First-principles data

rSCAN gives a sheet of NbS2 (P-3m1) (4 layers) a density of states within about 0.2 eV of the Fermi energy of 0.540 states/eV per atom.

PW91 gives a (010) slab of TiSi (titanium monosilicide) (Cmmm, #65) (12.4 Å thick) a density of states within about 0.2 eV of the Fermi energy of 0.677 states/eV per atom.

r2SCAN meta-GGA gives a (11-20) slab of BaS (barium sulphide) (P63/mmc, #194) (4.4 Å thick) a theoretical band gap of 2.86 eV. Experimentally, bulk BaS (Fm-3m) has a band gap of 4.0 eV.

PET-OMAD-S (machine-learned potential) gives LiZnPTeSe3 (P1, #1) a transverse acoustic velocity v_T in polycrystalline form of 1.578 km/s and a Debye temperature Θ_D from the average sound velocity of 177.8 K.

Stillinger-Weber (force field) gives ordered ZnSe0.2Te0.8 (I-4, #82) an average volume per atom of 27.2 Å^3/atom.

DFT (PBE) predicts that a (101) slab of ThCr2Si2-type LaCo2P2 (7.1 Å thick) has a total magnetic moment per atom of 0.00 μ_B/atom.

HSE06@PBE predicts that the (010) surface of In2AlAs2Sb (Imm2) (8.6 Å film) has an E_vac − E_VBM of 4.97 eV.

r2SCAN+rVV10 gives an ultrathin sheet of CdI2-type hafnium disulphide (layer number N = 1) an E_vac − E_VBM of 6.71 eV.

PET-OMat-S+D3(BJ) (machine-learned potential) gives an ultrathin sheet of ordered MoSe0.5S1.5 (Cm, #8) (thickness of 2 layers) a cleavage energy of 0.52 J m⁻².

rSCAN predicts that ordered Mg0.25Cd0.5Zn0.25Te (I-4, #82) (remark: doubtful: it includes the strain energy of another functional's geometry) has a formation energy per atom of -0.67 eV per atom.

r2SCAN meta-GGA gives chalcopyrite silver aluminium sulfide (remark: doubtful: it includes the strain energy of another functional's geometry) a formation energy per atom of -0.92 eV per atom.

WC gives the (110) surface of L10 AuCu (P4/mmm) (6.0 Å film) (remark: doubtful) a density of states within about 0.2 eV of the Fermi energy of 0.394 states/eV per atom.

DFT (PBEsol) gives Cd2AsI (R3m, #160) an a of 4.480 angstrom, a c lattice constant of 22.55 angstrom, a mass per unit volume of 5.425 g cm⁻³, an average nearest-neighbor distance of 2.662 angstrom and a shortest interatomic contact of 2.534 angstrom.

LAK predicts that V_W^{0} (site 3 of 3) in W5MoN6 (Pmm2, #25) (24-atom supercell) (remark: doubtful: the average over energy may be far from the value at the Fermi level itself, and can even change the other way) has a density of states within about 0.4 eV of the Fermi energy of 0.442 states/eV per atom.

DFT (PBE) predicts that a (10-10) slab of α-nickel monosulfide (P63/mmc, #194) (8.8 Å thick) has a density of states within about 0.2 eV of the Fermi energy of 0.707 states/eV per atom.

HSE06@PBE predicts that a (001) slab of rutile hafnia (6.4 Å thick) has a theoretical band gap of 5.79 eV. In experiments on bulk HfO2 (phase not stated), the band gap is 5.8 eV.

DFT-LDA predicts that HfZrWMo3 (R3m) has a density of states within about 0.4 eV of the Fermi energy of 0.568 states/eV per atom.

DFT (PBEsol) gives Cd3Al2SnO8 (Cm, #8) a theoretical largest gap near E_F of 0.881 eV and a theoretical gap between the highest occupied and lowest unoccupied levels of 0.881 eV.

r2SCAN meta-GGA predicts that a (10-10) slab of Hf2TaC3 (P-3m1, #164) (5.6 Å thick) (remark: doubtful: it includes the strain energy of another functional's geometry) has an E_surf of 3.79 J m⁻².

LAK gives V_O^{0} (next to 3 Zr) in ordered Hf0.5Zr0.5O2 (C2/m, #12) (36-site supercell, all Δμ = 0 relative to the elemental phases) (remark: doubtful: it includes the strain energy of another functional's geometry) a defect formation energy of 6.69 eV.

DFT (PBEsol) gives a (010) slab of Al2GeSiO7 (Cm, #8) (11.8 Å thick) an electron affinity of 4.21 eV.

DFT (PBE) predicts that Hf6NbN7 (R-3m, #166) has a density of states within about 0.4 eV of the Fermi energy of 0.316 states/eV per atom.

PET-OMat-S (machine-learned potential) predicts that LiSrSbS3 (P21/c, #14) has an average volume per atom of 25.0 Å^3/atom. In the lab, it shows a volume of 24.18 Å³/atom (296 K, diffraction).

PET-OMAD-S+D3(BJ) (machine-learned potential) gives ordered ZrSnS2.5Se1.5 (Pm, #6) an average volume per atom of 21.9 Å^3/atom.